Computed values

SiBr3 (disilicon hexabromide) (R-3) (at 4 GPa) was studied in HSE06+D3, where its average volume per atom equals 27.4 Å3/atom. In experiments on SiBr3 (C2/m) at ambient pressure, the volume is 33.76 Å³/atom (173 K, diffraction).
Fe2Bi2O7 (C2/m) was studied in DFT-PBEsol, where its average volume per atom equals 15.5 Å3/atom.
Within vdW-DF-C09, zinc-blende ZnS (F-43m) is found to have an average volume per atom of 19.9 Å3/atom. Measurements on ZnS (F-43m) find a volume of 19.09 Å³/atom (diffraction).
Ca2FeCo3Si2P2 (C2) was studied in DFT-PBEsol, where its average volume per atom equals 14.0 Å3/atom.
InGaSSe (P3m1) (-1.5% biaxial strain in the (0001) plane) was studied in r2SCAN+D3(BJ), where its average volume per atom equals 24.9 Å3/atom.
Within DFT-r2SCAN, Zr4Si2CN (P-3m1) (-1.5% biaxial strain in the (0001) plane) is found to have an average volume per atom of 15.6 Å3/atom.
Within optPBE-vdW, Sn3Ge3SeSTe4 (Cm) is found to have an average volume per atom of 29.8 Å3/atom.
Within vdW-DF-cx, Zr3Ti3Sn2P (P-62m) is found to have an average volume per atom of 18.9 Å3/atom.
CV2 (P-3m1) was studied in vdW-DF-cx, where its average volume per atom equals 10.7 Å3/atom. Experimentally, CV2 (Pbcn) has a volume of 10.99 Å³/atom (diffraction).
Within rVV10, Rb2NaAgTiSe4 (C222) is found to have an average volume per atom of 31.3 Å3/atom.
PtNiCuRu (Pmmm) was studied in DFT-PBEsol, where its average volume per atom equals 12.6 Å3/atom.
Within DFT-PBEsol, Ca2ZrSnN4 (P2/m) is found to have an average volume per atom of 13.0 Å3/atom.